According to PBEsol, CdHg2ZnS4 (No. 121) has a cell volume per atom of 23.5 A^3/atom. According to SCAN+rVV10, CaTi2InGa3 (No. 42) has a cell volume per atom of 18.5 A^3/atom. According to HISS, AlPtPd2 (No. 12) has a cell volume per atom of 14.5 A^3/atom. According to MACE-MPA-0 (machine-learned potential), Co4Pt5Ni (No. 123) has a cell volume per atom of 13.5 A^3/atom. At the r2SCAN level, Hf4TiVN4 (Cm) shows a cell volume per atom of 12.7 A^3/atom. At the HSE06 level, YW4Cu3O12 (No. 204) shows a cell volume per atom of 11.0 A^3/atom. According to r2SCAN, Rb2RuCl4Br2 (No. 139) has a cell volume per atom of 29.0 A^3/atom. According to MACE-MPA-0 (machine-learned potential), TaNb2Mo4W4 (No. 12) has a cell volume per atom of 16.5 A^3/atom. According to PBEsol, YbSn3 (Pm-3m) has a cell volume per atom of 24.8 A^3/atom. In the lab, it shows a volume of 25.68 Å³/atom (diffraction). At the r2SCAN level, SrBiO3 (R-3) shows a cell volume per atom of 15.8 A^3/atom. Experimentally, SrBiO3 (P21/c) has a volume of 15.38 Å³/atom (diffraction). According to r2SCAN, K2SiH6 (No. 164) has a cell volume per atom of 12.3 A^3/atom. At the PET-OMAD-S (machine-learned potential) level, BaSiGe (P213) shows a cell volume per atom of 26.0 A^3/atom. At the MACE-MPA-0 (machine-learned potential) level, NiCu2Al (No. 119) shows a cell volume per atom of 12.0 A^3/atom. At the HSE06+D3 level, BiSbSe3 (No. 8) shows a cell volume per atom of 28.8 A^3/atom. According to PET-MAD-S 1.6 (machine-learned potential), Mg2SiSe4 (No. 227) has a cell volume per atom of 22.1 A^3/atom. At the r2SCAN+D3(BJ) level, NbTi2Sn2S10 (No. 12) shows a cell volume per atom of 21.1 A^3/atom.